Simulation summary

| formula | symmetry | system | theory | result | experiment |
|---|---|---|---|---|---|
| KBaCu4As4 | Cmmm | - | r2SCAN+rVV10 | mass density 6.33 g/cm^3; energy relative to the most stable decomposition products 20 meV/atom; atomization energy per atom 3.64 eV/atom; density of states at the Fermi level 0.21 per eV per atom | - |
| Mg2AuZn3 | P63/mmc | - | r²SCAN | atomic volume 16.5 Å³ per atom | - |
| Ga | R-3m | - | r²SCAN | atomic volume 18.5 Å³ per atom | Ga (Cmcm): volume = 18.68 Å³/atom (257 K, diffraction) |
| Ni2P | Fm-3m | - | r²SCAN | atomic volume 11.7 Å³ per atom | Ni2P (P-62m): volume = 11.17 Å³/atom (diffraction) |
| Rb2NO2I | Cm | - | r2SCAN+rVV10 | calculated E_g^dir 3.20 eV | - |
| SnIn4 | R-3m | - | r2SCAN+rVV10 | mass density 7.37 g/cm^3; atomization energy per atom 2.77 eV/atom; density of states at the Fermi level 0.47 per eV per atom | - |
| Al7ScMg5Si5N18 | P1 | - | r²SCAN | static dielectric constant 9.1 | - |
| BeNaF3 | Cc | - | HSE | calculated E_gap 9.52 eV | - |
| cubic PbCsBr3 | Pm-3m | - | r2SCAN+rVV10 | mass density 4.73 g/cm^3; energy relative to the most stable decomposition products 36 meV/atom; atomization energy per atom 3.12 eV/atom | PbCsBr3 (orthorhombic, Pnma): density = 4.87 g/cm³ (300 K) |
| Zn2SrAs2 | P-3m1 | start: r²SCAN | G0W0 from r2SCAN | minimum direct G0W0 band gap (r2SCAN starting point) 1.33 eV; lowest direct bandgap relative to the fundamental bandgap (one-shot GW from r2SCAN) 0.00 eV | - |
| Ag5KSe | P-3 | - | r2SCAN+rVV10 | formation energy from the elements -0.16 eV/atom | - |
| KRbGe2Cl6 | P2_1/m | - | r2SCAN+rVV10 | mass density 2.80 g/cm^3; energy relative to the most stable decomposition products 1 meV/atom; atomization energy per atom 3.33 eV/atom | - |
| ZnK2O2 | I4/mmm | temperature: 300 | r²SCAN | κ_L along the highest-κ direction at 300 K (r2SCAN, BTE) 4.54 W/m·K; lattice thermal conductivity along the least conductive direction at 300 K (BTE, r2SCAN) 3.08 W/m·K; lattice thermal conductivity anisotropy ratio κ_max/κ_min at 300 K (BTE, r2SCAN) 1.47; isotopically pure average lattice thermal conductivity at 300 K (r2SCAN, BTE) 3.62 W/m·K; average frequency-normalised phonon linewidth at 300 K (Boltzmann transport, r2SCAN) 4.1 %; MFP below which phonons contribute 50% of κ_lat at 300 K (r²SCAN, BTE) 12.2 nm | - |
| La2CH2 | P-3m1 | - | r²SCAN | formation energy from the elements -0.46 eV/atom | - |
| Re4Mo3Nb | Im-3m | - | r²SCAN | formation energy from the elements -0.03 eV/atom | - |
| Li3BiZn2O6 | C2/m | - | PBEsol, with HSE06's band energies | electron momentum relaxation time 25 fs; electron mobility μ_e along the most favorable axis, from full electron–phonon matrix elements 91 cm²/(V s); HSE06 electron DOS effective mass 0.49 m₀; μ(m*_DOS/m_0)^(3/2) for electrons 29 cm²/(V s); share of electron resistivity from LA and TA phonon scattering (nearest 5%) 0.0 % | - |